Simulation summary

* NbTaK2O6 [P4/mmm], Mo_Ta center, 1 in every 4 substituted: GGA-PBEsol calculated widest band gap in the vicinity of the Fermi level 1.386 eV, calculated E_LUMO − E_HOMO 0.000 eV [experimental value: undoped KTa0.5Nb0.5O3 (alloy): band gap = 3.6 eV]
* AlGa4As5 [I-4], S substituting for As (next to 4 Ga), 1 in 15: mBJ calculated widest band gap in the vicinity of the Fermi level 1.649 eV, calculated E_LUMO − E_HOMO 0.000 eV [experimental value: Al0.2Ga0.8As (alloy, F-43m): band gap = 1.76 eV (film, low temperature, -400 mV bias, photocurrent onset)]
* HgZn2MgSe4 [Pmm2], S_Se center (next to 2 Hg and 2 Zn), 1 in every 16 substituted: HSE06@PBE calculated widest band gap in the vicinity of the Fermi level 1.577 eV, calculated E_LUMO − E_HOMO 1.577 eV
* SnHfO4 [I41/amd], vanadium-for-Hf substitution, 1 in every 4 substituted: PBEsol0 (remark: doubtful) calculated widest band gap in the vicinity of the Fermi level 3.530 eV
* Mg2CdZnO4 [P1]: HSE06@PBE calculated widest band gap in the vicinity of the Fermi level 2.681 eV, calculated E_LUMO − E_HOMO 2.681 eV
* Sn3Ge4Si3 [Cm]: HSEsol calculated widest band gap in the vicinity of the Fermi level 0.808 eV, calculated E_LUMO − E_HOMO 0.808 eV
* MoWS2Se2 [P3m1], Cl_S center (next to 3 Mo), -1.5% (0001) epitaxial strain, dopant fraction 1/8: optB88-vdW calculated widest band gap in the vicinity of the Fermi level 0.575 eV, calculated E_LUMO − E_HOMO 0.000 eV [experimental value: MoWS2Se2 (alloy, P63/mmc): optical gap = 1.74 eV (nanostructure, UV-Vis absorbance)]
* WMo2S6, neutral W-on-Mo antisite in a sheet, 36-atom cell: LDA calculated widest band gap in the vicinity of the Fermi level 1.770 eV, calculated E_LUMO − E_HOMO 1.770 eV
* Al4ZnMnTe8 [P1]: LDA calculated widest band gap in the vicinity of the Fermi level 0.376 eV, calculated E_LUMO − E_HOMO 0.376 eV
* SnSiO4 [Cmmm]: HSE06@PBE calculated widest band gap in the vicinity of the Fermi level 3.666 eV, calculated E_LUMO − E_HOMO 3.666 eV
* ZnHgS2 [P3m1]: GGA-PBE calculated widest band gap in the vicinity of the Fermi level 0.220 eV, calculated E_LUMO − E_HOMO 0.220 eV
* SiO2 [P6322], neutral Si vacancy, 36-atom cell: PBE+D3(BJ) calculated widest band gap in the vicinity of the Fermi level 4.393 eV, calculated E_LUMO − E_HOMO 0.167 eV [experimental value: undoped SiO2 (phase not stated): band gap = 9.0 eV (300 K)]
* ZnCd5S6 [P3m1]: GGA-PBEsol calculated widest band gap in the vicinity of the Fermi level 1.134 eV, calculated E_LUMO − E_HOMO 1.134 eV
* alpha-LiSiNO, Mn_Li center, 1 in every 8 substituted: HSE (remark: doubtful) calculated widest band gap in the vicinity of the Fermi level 2.820 eV
* tetragonal BaO2: PBE0 calculated widest band gap in the vicinity of the Fermi level 4.593 eV, calculated E_LUMO − E_HOMO 4.593 eV
* RbBr [Immm], Ca_Rb center, +3% (110) epitaxial strain, dopant fraction 1/16: r²SCAN calculated widest band gap in the vicinity of the Fermi level 4.464 eV, calculated E_LUMO − E_HOMO 0.000 eV [experimental value: undoped RbBr (rocksalt, Fm-3m): band gap = 7.4 eV]
* AuAgO [Cmme], Ni_Au center, 1 in every 8 substituted: B3LYP (remark: doubtful: the step to a band edge, which was taken from another method's bands, may not hold here) calculated widest band gap in the vicinity of the Fermi level 2.318 eV, calculated E_LUMO − E_HOMO 2.318 eV
* Cs2IBr [P4/mmm], Te_Br center, 1 in every 8 substituted: HSE calculated widest band gap in the vicinity of the Fermi level 2.637 eV, calculated E_LUMO − E_HOMO 1.252 eV, net spin magnetization integrated over the cell 1 Bohr magnetons, maximum spin magnetic moment on a single atom 0.464 Bohr magnetons
* W2ZnCdO8 [P2], F_O center (site 2 of 4), 12.5% F-doped: HSE03 calculated widest band gap in the vicinity of the Fermi level 2.867 eV, calculated E_LUMO − E_HOMO 0.828 eV, net spin magnetization integrated over the cell 1 Bohr magnetons, maximum spin magnetic moment on a single atom 0.814 Bohr magnetons
* InScN2 [Pmm2], C_N center (site 5 of 6), 16.7% C-doped: LDA (VWN) calculated widest band gap in the vicinity of the Fermi level 0.273 eV, calculated E_LUMO − E_HOMO 0.000 eV
* rutile ZnF2: r2SCAN+D3(BJ)-ATM calculated widest band gap in the vicinity of the Fermi level 4.283 eV, calculated E_LUMO − E_HOMO 4.283 eV [experimental value: band gap = 7.0 eV]
* Al4CO4 [Cmc21]: LDA calculated widest band gap in the vicinity of the Fermi level 3.805 eV, calculated E_LUMO − E_HOMO 3.805 eV
* LaRbS2 [R-3m], biaxially strained by -2% in the (0001) plane: HSE calculated widest band gap in the vicinity of the Fermi level 3.605 eV, calculated E_LUMO − E_HOMO 3.605 eV [experimental value: LaRbS2 (R-3m): band gap = 3.84 eV (doped, band edge in photoluminescence excitation)]
* Si7Ge [P-43m]: GGA-PBE calculated widest band gap in the vicinity of the Fermi level 0.528 eV, calculated E_LUMO − E_HOMO 0.528 eV